When S (sulfur) (Pmma) is calculated with MACE-MPA-0 (machine-learned potential) (remark: doubtful: it relaxed to a cell whose proportions differ from the given one's by over 8%), the cell volume per atom is 22.9 Å^3/atom. Experiment gives S (Fddd) a volume of 25.52 Å³/atom (diffraction).

We ran r2SCAN on Sr2HfSnO6 (P4/mmm) (remark: doubtful) and found that its reciprocal of the direction-averaged inverse hole effective mass is 1.392 mₑ.

We ran LDA on RhCoRu₂ (Pmm2) (remark: not the ground state) and found that its magnetic moment is 0.24 μB/atom.

We ran rev-vdW-DF2 on GeSi2C2 (R3m) (at 4.5 GPa) and found that its cell volume per atom is 12.3 Å^3/atom.